LDA predicts that Mo2 S1 Se1 Te2 (space group Cm, monoclinic) (remark: doubtful: it includes the strain energy of another functional's geometry) has a formation energy per atom of -0.51 eV atom⁻¹.
PBEsol predicts that trigonal Sn$_{7}$Si$_{5}$ (space group P3m1, no. 156) (+2.4% uniaxial strain along [11-20]) has a theoretical bandgap energy of 0.00 eV.
As measured, LiCl (Fm-3m) at ambient pressure has a band gap of 9.4 eV. HSE06 predicts that rock-salt LiCl (space group Fm-3m) (at 12 GPa) has a theoretical direct gap E$_{g}$,dir of 9.115 eV.
r2SCAN gives PbHfS3 (space group Pm-3m) a theoretical direct gap E$_{g}$,dir of 1.269 eV.
GLLB-SC predicts that a 2D slab of ordered W$_{0.5}$Mo$_{0.5}$Te$_{2}$ (+1.6% biaxial strain in its plane) has an electron effective mass of 0.35 m_e.
PBEsol gives hexagonal Co$_{3}$NiCu$_{3}$Zn (space group P$\bar{6}$m2, no. 187) (at 6 GPa) a density of states N(E) averaged over approximately E$_{F}$ ± 0.2 eV of 0.801 states/eV per atom, a spin polarization near the Fermi level of -51.99 % and a maximum spin magnetic moment on a single atom of 1.500 Bohr magnetons.
r2SCAN predicts that hexagonal CoZn (space group P$\bar{6}$m2, no. 187) (+0.75% biaxial strain in the (0001) plane) has a density of states N(E) averaged over approximately E$_{F}$ ± 0.2 eV of 0.668 states/eV per atom, a Fermi-surface average of v$_{F}$ of 4.141 10⁵ m/s, a spin polarization near the Fermi level of -63.13 % and a maximum spin magnetic moment on a single atom of 1.825 Bohr magnetons.
r2SCAN gives tetragonal ordered Sn$_{0.5}$Ge$_{0.5}$O$_{2}$ (space group I$\bar{4}$m2, no. 119) (+1.2% uniaxial strain along [001]) a min. optical phonon freq. at Γ (imag. as negative) of 155.8 1/cm.
PBE predicts that monoclinic Li$_{2}$GaAlO$_{4}$ (space group C2/m, no. 12) has a volume per atom of 8.7 Å^3/atom.
PBEsol gives simple cubic Bi (remark: doubtful) a Fermi-surface average of v$_{F}$ of 17.06 10⁵ m/s.
PBE+U gives EuNi2Cd9 (space group P6/mmm) a volume per atom of 22.3 Å^3/atom.
GW (G0W0@PBE) gives orthorhombic ordered GeTe$_{0.5}$Se$_{0.5}$ (space group Pmc2$_{1}$, no. 26) (-3.6% uniaxial strain along [100]) a theoretical bandgap energy of 0.54 eV.